DFT results

| formula | space group | case | experiment | functional | remark | result |
|---|---|---|---|---|---|---|
| potassium chloropalladite | P4/mmm, tetragonal | (001)-plane biaxial strain: +1.5% | - | LDA | - | energy relative to the unstrained cell 0.558 meV/atom; mean in-plane stress, positive in tension 0.562 GPa |
| Cu2BiBr | P-6m2 | - | - | PET-OMat-S (machine-learned potential) | - | formation energy 0.1 eV per atom |
| ordered Sn0.5Ge0.5Te | R-3m, rhombohedral | - | - | TPSS | doubtful: it includes the strain energy of another functional's geometry | formation energy -0.2 eV per atom |
| AuCuSn2 | P-6m2 | -2% uniaxial strain along [1-100] | - | PBEsol | - | volume 20 Å³ per atom |
| GePtZr | F-43m, cubic | - | GePtZr (Pnma): volume 16.91 Å³/atom (295 K, diffraction) | PBE | - | volume 20 Å³ per atom |
| Al2LaO6Y | P4/mmm, tetragonal | - | - | r2SCAN+rVV10 | doubtful: it includes the strain energy of another functional's geometry | formation energy -3.7 eV per atom |
| RuCoNi | Cm | -1.2% biaxial strain in the (100) plane | - | PBEsol | - | longest distance from Ni to its first shell of neighbours 2.548 Å; strain normal to the (100) plane 1.315 % |
| rock-salt sodium iodide | - | under 3 GPa pressure | NaI (Fm-3m) at ambient pressure: band gap 5.9 eV (at an uncertain temperature) | GW (G₀W₀@PBE) | - | calculated band gap 5.9 eV |
| ordered Sn0.25Si0.75 | R3m, rhombohedral | uniaxially strained by +0.5% along [11-20] | - | AM05 | - | volume 24 Å³ per atom |
| ordered Sn0.25Si0.75O2 | C2/m, monoclinic | uniaxial strain ∥ [010]: +2%, transverse dimensions constant | - | LDA | - | calculated smallest direct gap 2.694 eV |
| CN5Ti6 | C2/m, monoclinic | (001)-plane biaxial strain: +1.5% | - | PET-OMat-S (machine-learned potential) | - | energy relative to the unstrained cell 7.341 meV/atom; mean in-plane stress, positive in tension 7.848 GPa |
| HfNb2O8Zr | Pm, monoclinic | uniaxially strained by -0.75% along [001] | - | PBE | doubtful | density of states within about 0.4 eV of the Fermi level 0.429 states/eV per atom |
| HfN3V2 | I4/mmm, tetragonal | - | - | MACE-MPA-0 (machine-learned potential) | - | volume 10 Å³ per atom |
| ordered Ti0.5Zr0.5N | P4/mmm, tetragonal | - | - | PET-OMAD-S (machine-learned potential) | - | volume 11 Å³ per atom |
| ordered Si1.5Ge0.5C | Imm2, orthorhombic | - | - | MACE-MPA-0 (machine-learned potential) | - | formation energy 0.1 eV per atom |
| europium sulphide | Fm-3m, cubic | - | - | r2SCAN | - | mean Fermi velocity 1.688 10⁵ m/s; largest spin moment on one atom 6.501 μB |
| ordered Sn0.5Si0.5O2 | Cmmm, orthorhombic | - | - | r2SCAN+D3(BJ) | - | lowest optical phonon at the zone centre (negative if imaginary) 146.1 cm⁻¹; mean electronic relative permittivity 3.723; long-wavelength refractive index (mean over directions) 1.930 |
| In2AlAsSb2 | P3m1 | at 6 GPa | - | PBE | - | lowest optical phonon at the zone centre (negative if imaginary) 15.34 cm⁻¹ |
| Sc2InN3 | Immm | -2.4% biaxial strain in the (001) plane | - | PBEsol | - | static dielectric constant 39 |
| O2Sm2Te | I4/mmm, tetragonal | - | - | r2SCAN | - | density of states within about 0.2 eV of the Fermi level 1.265 states/eV per atom; spin polarisation near the Fermi level 88.03 %; largest spin moment on one atom 4.966 μB |
| Ag2GeMnTe4 | I-42m, tetragonal | - | - | PBEsol | not the ground state | density of states within about 0.2 eV of the Fermi level 0.370 states/eV per atom; spin polarisation near the Fermi level 25.53 %; largest spin moment on one atom 3.947 μB |
| B20 CoSi | P213 | +1% biaxial strain in the (111) plane | - | PET-MAD-S 1.6 (machine-learned potential) | - | energy relative to the unstrained cell 2.790 meV/atom; mean in-plane stress, positive in tension 4.131 GPa |
| FH2La | P6/mmm, hexagonal | uniaxially strained by +1.6% along [11-20] | - | PBEsol | - | lowest optical phonon at the zone centre (negative if imaginary) 47.10 cm⁻¹ |
| BeCd2Se4Zn | Pm, monoclinic | (100)-plane biaxial strain: +0.75% | - | revPBE | - | hole mass (harmonic mean over directions) 0.301 m_e |
| HfSeTe | P3m1, trigonal | under 2 GPa pressure | - | LDA | - | calculated band gap 0.0 eV |
| GeSi5N8 | R-3m | - | - | PBEsol | - | lattice constant a 5.542 Å; lattice constant c 13.64 Å; density 4.465 g/cm³; mean distance to the nearest neighbour 1.822 Å; shortest distance from Ge to its first shell of neighbours 1.957 Å; longest distance from Ge to its first shell of neighbours 1.957 Å |
| AlGaO3 | R-3, rhombohedral | (10-10)-plane biaxial strain: +1.2% | - | PBE | - | lattice constant c 13.57 Å; density 5.021 g/cm³; mean distance to the nearest neighbour 1.905 Å; shortest distance from Al to its first shell of neighbours 1.891 Å; longest distance from Al to its first shell of neighbours 1.995 Å; strain normal to the (10-10) plane -0.823 % |
| ordered Sc0.25Al0.75N | P-43m, cubic | under 4 GPa pressure | - | PBEsol | - | lattice constant a 4.468 Å; density 3.386 g/cm³; mean distance to the nearest neighbour 1.920 Å; mean distance from the Sc site to its 4 nearest neighbours 2.035 Å |
| HfSi4TaW2 | Pmmm, orthorhombic | - | - | PBEsol | - | density 11.48 g/cm³; mean distance to the nearest neighbour 2.561 Å; lattice constant a 3.443 Å; lattice constant b 4.605 Å; lattice constant c 7.658 Å; mean distance from the W site to its 12 nearest neighbours 2.813 Å |
| lead zirconate titanate 50/50 | P4/mmm, tetragonal | - | PbZr0.5Ti0.5O3 (alloy): bulk modulus 76 GPa (ceramic, sample possibly porous) | PBE | - | bulk modulus 165 GPa |
| titanium(IV) selenide | - | isolated sheet, both in-plane lattice constants changed by -1.5% | - | GFN1-xTB (tight binding) | without LO-TO splitting | highest zone-center phonon frequency 259 cm⁻¹ |
| C2TaV | P-6m2, hexagonal | uniaxially strained by -1% along [0001] | - | PET-OMat-S (machine-learned potential) | - | volume 10 Å³ per atom |